Computed values

monoclinic In4Al2P5Sb (space group Cm), using the In4Al2As5Sb cell parameters by DFT (PBEsol) -> computed bandgap 0.0 eV
AsB3O6 (space group C2) by HSE06@PBE -> computed bandgap 6.2 eV
monoclinic CdIn2Se4 (space group C2) by WC -> computed bandgap 0.8 eV [experiment: CdIn2Se4 (α, P-42m): band gap = 1.55 eV (indirect, photoconductivity)]
orthorhombic GaAl2P3 (space group C222_1) by PBE0@PBE -> computed bandgap 2.9 eV
MgZnZr4O10 (space group Amm2) by r2SCAN meta-GGA -> computed bandgap 4.8 eV
B2 ZrRu, +2.4% equibiaxial strain in (001), other strain components zero by DFT (PBE) -> computed bandgap 0.0 eV
ordered NbS1.5Se0.5, atomically thin sheet by DFT-LDA -> computed bandgap 0.0 eV
rhombohedral Sr2NBr (space group R-3m) by HSE06@PBE -> computed bandgap 2.8 eV
orthorhombic TaNbO5 (space group Pmn2_1) by DFT (PBE) -> computed bandgap 2.1 eV
CdTeMoO6, atomically thin sheet, +1.5% in-plane biaxial strain by HSE06@PBE -> computed bandgap 4.7 eV
tetragonal ordered PbHf0.5Zr0.5O3 (space group P4/mmm) by mBJ -> computed bandgap 3.5 eV
calcite-type ScBO3 (space group R-3c) by DFT-LDA -> computed bandgap 4.0 eV
cubic NiO, +1.6% equibiaxial strain in (110), other strain components zero by r2SCAN meta-GGA (remark: not the ground state) -> computed bandgap 0.8 eV [experiment: unstrained NiO (Fm-3m): optical gap = 3.8 eV (at an unstated temperature, by optical reflectance)]
hexagonal Mg2Pt3O8 (space group P6_3mc) by HSE06 hybrid DFT -> computed bandgap 2.9 eV
trigonal ordered Al0.5Ga0.5N (space group P3m1), -3% equibiaxial strain in (11-20), other strain components zero by GW (G₀W₀@PBE) -> computed bandgap 4.8 eV
α-Ga2O3 (space group R-3c), -2.4% uniaxial strain along [11-20] by HSE06@PBE -> computed bandgap 4.5 eV [experiment: unstrained Ga2O3 (α, corundum, R-3c): band gap = 5.1 eV]
rhombohedral ordered Ba0.75Sr0.25Si2 (space group R32) by DFT (PBEsol) -> computed bandgap 0.0 eV
cubic perovskite BaZrO3, ε_[001] = +2.4%, uniaxial by PBE0@PBE -> computed bandgap 5.7 eV [experiment: unstrained BaZrO3 (cubic perovskite, Pm-3m): band gap = 5.3 eV]
orthorhombic In2B3Sb5 (space group Fmm2), external pressure of 0.5 GPa by DFT-LDA -> computed bandgap 0.0 eV
monoclinic In2GeSiO7 (space group C2/m), C2/m configuration, 0% heteroatomic pairs by PBE0@PBE -> computed bandgap 4.9 eV
monoclinic ordered GeSe0.375Te0.625 (space group Cm), (001) in-plane biaxial strain of +1.5% by HSE06@PBE -> computed bandgap 0.4 eV
rhombohedral AgScPBr (space group R3m), using the KScPBr cell parameters by HSE06 hybrid DFT -> computed bandgap 2.3 eV
cubic MnS (space group Fm-3m) by HSE06 hybrid DFT -> computed bandgap 0.0 eV
trigonal LaYO3 (space group P3m1), +2.25% equibiaxial strain in (10-10), other strain components zero by HSE06@PBE -> computed bandgap 5.8 eV
trigonal ordered In0.75Ga0.25Te0.25Se0.75 (space group P3m1) by HSE06@PBE -> computed bandgap 0.6 eV
orthorhombic BaSnTi2O6 (space group Imm2) by GW (G₀W₀@PBE) -> computed bandgap 3.1 eV
rhombohedral NaNbO3 (space group R3m) by PBE+D3(BJ)-ATM+SOC -> computed bandgap 2.4 eV [experiment: NaNbO3 (Pbcm): band gap = 3.4 eV (photoconductivity)]
cubic KBiNb2O6 (space group Fm-3m) by HSEsol -> computed bandgap 0.0 eV
tetragonal Na3In (space group I4/mmm), external pressure of 4 GPa by r2SCAN meta-GGA -> computed bandgap 0.0 eV
tetragonal ordered Hf0.5Zr0.25Ti0.25O2 (space group P-42m) by HSE03 -> computed bandgap 4.9 eV
Si3N2O3 (space group Cmc21) by DFT-LDA -> computed bandgap 2.8 eV
monoclinic KH2PO3S (space group Cm), +3% equibiaxial strain in (100), other strain components zero by HSE06@PBE -> computed bandgap 5.8 eV